GeBi2In2Te7 [P-3m1, #164] by rVV10 → elastic constant C44 11.50 GPa
RbZn4As3 [P4/mmm, #123] by PET-OMAD-S (machine-learned potential) → elastic constant C44 13.91 GPa, Poisson's ratio (Hill average) 0.291, longitudinal speed of sound in a polycrystal 3.315 km/s, transverse speed of sound in a polycrystal 1.800 km/s, elastic Debye temperature 214.2 K
TiNb3Cu6Al2 [P-3m1, #164] by PET-OMat-S (machine-learned potential) → elastic constant C44 33.49 GPa, Poisson's ratio (Hill average) 0.398, longitudinal speed of sound in a polycrystal 5.128 km/s, transverse speed of sound in a polycrystal 2.111 km/s, elastic Debye temperature 291.9 K
ZnNiC2O6 [R-3, #148] by PET-OMat-S (machine-learned potential) → elastic constant C44 44.06 GPa, Poisson's ratio (Hill average) 0.286, longitudinal speed of sound in a polycrystal 6.899 km/s, transverse speed of sound in a polycrystal 3.776 km/s, elastic Debye temperature 590.5 K
TiMoCo6 [P-6m2, #187] by MACE-MPA-0 (machine-learned potential) → elastic constant C44 69.71 GPa, Poisson's ratio (Hill average) 0.301, longitudinal speed of sound in a polycrystal 5.980 km/s, transverse speed of sound in a polycrystal 3.190 km/s, elastic Debye temperature 468.0 K
wurtzite magnesium sulfide by MACE-MPA-0 (machine-learned potential) → elastic constant C44 20.46 GPa
MgAgP [P-62m] by PET-OMat-S (machine-learned potential) → elastic constant C44 12.14 GPa
ZrTaAlC [P-3m1, #164] by PET-OMat-S (machine-learned potential) → elastic constant C44 106.7 GPa, Poisson's ratio (Hill average) 0.225, longitudinal speed of sound in a polycrystal 5.795 km/s, transverse speed of sound in a polycrystal 3.454 km/s, elastic Debye temperature 452.9 K
FePtNi2 [R-3m, #166] by EAM (force field) → elastic constant C44 50.02 GPa, Poisson's ratio (Hill average) 0.355, longitudinal speed of sound in a polycrystal 4.251 km/s, transverse speed of sound in a polycrystal 2.013 km/s, elastic Debye temperature 295.0 K
B2 NiGa by revTPSS → elastic constant C44 106.2 GPa, Poisson's ratio (Hill average) 0.367
CsCl-type TiRu by GGA-PBEsol → elastic constant C44 92.89 GPa, Poisson's ratio (Hill average) 0.288, longitudinal speed of sound in a polycrystal 6.662 km/s, transverse speed of sound in a polycrystal 3.635 km/s, elastic Debye temperature 499.3 K
tungsten [Im-3m, #229] by LAK → elastic constant C44 149.0 GPa, Poisson's ratio (Hill average) 0.281, longitudinal speed of sound in a polycrystal 5.258 km/s, transverse speed of sound in a polycrystal 2.903 km/s, elastic Debye temperature 378.4 K [measured: C44 151.4 GPa (bcc, single crystal, 298 K), Poisson's ratio 0.28 (polycrystal, 295 K), longitudinal speed of sound 5220 m/s (298 K, annealed), transverse speed of sound 2.89 km/s (ultrasonic), Debye temperature 315 K (average value)]
Cs2TiBrI5 [I4mm] by PET-OMAD-S (machine-learned potential) → elastic constant C44 8.30 GPa
NiAs-type aluminum arsenide by PET-MAD-S 1.6 (machine-learned potential) → elastic constant C44 15.61 GPa
Ag4AuNiSn2 [P-4m2] by PET-OMat-S (machine-learned potential) → elastic constant C44 22.24 GPa
CdHgNi4O8 [I-4m2, #119] by PET-OMat-S (machine-learned potential) → elastic constant C44 65.43 GPa, Poisson's ratio (Hill average) 0.354, longitudinal speed of sound in a polycrystal 5.027 km/s, transverse speed of sound in a polycrystal 2.388 km/s, elastic Debye temperature 352.7 K
Ti8Al2C3N3 [P3m1, #156] by PET-OMat-S (machine-learned potential) → elastic constant C44 127.8 GPa
Al2PAs [R3m, #160] by GFN1-xTB (tight binding) → elastic constant C44 29.46 GPa, Poisson's ratio (Hill average) 0.290, Vickers hardness (empirical estimate) 5.070 GPa, longitudinal speed of sound in a polycrystal 6.057 km/s, transverse speed of sound in a polycrystal 3.294 km/s, elastic Debye temperature 393.8 K
Ag3FBr2 [P-3m1] by SevenNet-0 (machine-learned potential) → elastic constant C44 6.31 GPa
Cd2AsI [R3m] by LDA (remark: doubtful) → elastic constant C44 3.15 GPa, Poisson's ratio (Hill average) 0.389, longitudinal speed of sound in a polycrystal 2.700 km/s, transverse speed of sound in a polycrystal 1.149 km/s, elastic Debye temperature 123.2 K
Al3B2P2As3 [R3m, #160] by MACE-MPA-0 (machine-learned potential) → elastic constant C44 30.64 GPa, Poisson's ratio (Hill average) 0.301, Vickers hardness (empirical estimate) 5.513 GPa, longitudinal speed of sound in a polycrystal 6.108 km/s, transverse speed of sound in a polycrystal 3.259 km/s, elastic Debye temperature 407.6 K
Sr2TiBiO6 [P4/mmm, #123] by SevenNet-0 (machine-learned potential) → elastic constant C44 54.00 GPa, Poisson's ratio (Hill average) 0.264, longitudinal speed of sound in a polycrystal 5.995 km/s, transverse speed of sound in a polycrystal 3.395 km/s, elastic Debye temperature 461.2 K
Ag3Hg [Pm-3m, #221] by revPBE → elastic constant C44 44.45 GPa, Poisson's ratio (Hill average) 0.362, longitudinal speed of sound in a polycrystal 3.309 km/s, transverse speed of sound in a polycrystal 1.540 km/s, elastic Debye temperature 192.9 K
Sb2Sn2O7 [Fd-3m, #227] by GGA-PBEsol → elastic constant C44 69.52 GPa, Poisson's ratio (Hill average) 0.308, longitudinal speed of sound in a polycrystal 6.280 km/s, transverse speed of sound in a polycrystal 3.309 km/s, elastic Debye temperature 465.9 K